Computed values

At the PBEsol level, Ra8Hg4Sn3Bi [Pm-3m] shows an atomic volume of 38.6 Å³/atom.

At the r2SCAN0 level, Hf₃K₂O₈ [P2₁/m] shows an atomic volume of 17.0 Å³/atom.

According to r2SCAN, rocksalt CSi [Fm3̄m] has an atomic volume of 8.2 Å³/atom. As measured, CSi (24-layer polytype, R3m) has a volume of 10.37 Å³/atom (diffraction).

At the r2SCAN+rVV10 level, ordered TlIn₀.₅Ga₀.₅Te₂ [C2/c] shows an atomic volume of 34.5 Å³/atom.

According to r2SCAN+U, AgCu₂HfO₁₁Ta₃ [C2/c] has an atomic volume of 12.1 Å³/atom.

According to r2SCAN+rVV10, As₆Cs₅I [P6̄m2] has an atomic volume of 39.4 Å³/atom.

At the r2SCAN level, Co₂Ni₄Ta₃Zn₃ [P3̄m1] shows an atomic volume of 12.9 Å³/atom.

At the r2SCAN+rVV10 level, Al₂MgSe₄ [I4̄] shows an atomic volume of 25.1 Å³/atom.

At the PBEsol level, B₂NZr₂ [R3̄m] shows an atomic volume of 10.8 Å³/atom.

According to r2SCAN+rVV10, NaTlCl2 [R-3m] has an atomic volume of 26.4 Å³/atom.

According to PBEsol, Cu₃Ga₅Y₂ [P4mm] has an atomic volume of 16.9 Å³/atom.

At the r2SCAN level, Ba2FeO4 [I4/mmm] shows an atomic volume of 14.9 Å³/atom.

At the r2SCAN level, CaLa₅ [C2/m] shows an atomic volume of 37.8 Å³/atom.

At the r2SCAN level, Zr13Tc2 [I4/m] shows an atomic volume of 21.8 Å³/atom.

At the r2SCAN level, Li4Ba3As4 [Immm] shows an atomic volume of 24.4 Å³/atom.

According to r2SCAN, GeO₃Zn [Pnma] has an atomic volume of 9.3 Å³/atom.